[r2SCAN+rVV10] Sn₂BaP₂ (No. 166): bulk modulus = 48 GPa
[r²SCAN] Pd₈Sc₈Lu₈H (No. 12), spin polarization neglected: formation energy = -0.67 eV per atom
[r²SCAN] Zr₃Hf₂N₄ (No. 164), (101̄2) facet: surface energy = 1.92 J/m²
[r²SCAN] Li2BeNb2O5 (R3m): shear modulus = 117 GPa, Young's modulus = 287 GPa
[r2SCAN+rVV10] Hg2(OH)F3·H2O (P21/m) (remark: with spin-orbit coupling): energy above competing phases = 41 meV/atom
[r2SCAN+U+rVV10] Cu3O2(BO3) (P21/c): formation energy = -1.25 eV per atom
[r²SCAN] CaSr₄Si₂Sb (No. 140) (remark: the magnetic order is undecided): magnetic moment = 0.12 μB per atom
[HSEsol] corundum-type titanium sesquioxide (No. 167): volume = 10.2 Å³ per atom; vs observed: volume = 10.53 Å³/atom (diffraction)
[r²SCAN] AlGaN₂ (No. 26): theoretical band gap = 3.56 eV
[r²SCAN] La₄V₃O₁₆P (No. 1): volume = 13.7 Å³ per atom
[r2SCAN+U] orthorhombic tungsten dioxide (No. 62), (111) facet: ionization energy = 5.50 eV
[r²SCAN] Co₄Mn₃Ge₆ (No. 35): density = 8.05 g/cm³, energy above competing phases = 116 meV/atom, cohesive energy = 4.06 eV/atom, states at Fermi level = 0.28 per eV per atom
[r²SCAN] Pt₂NiMo₃ (No. 51): volume = 14.5 Å³ per atom
[r²SCAN] InNi₂Nd₂ (No. 65), (111) facet, spin polarization neglected: work function = 3.37 eV
[r²SCAN] half-Heusler SnAuSc, (100) facet: surface energy = 1.34 J/m²
[r²SCAN] MnCo3B2 (Fmm2), (010) surface: surface energy = 2.90 J/m²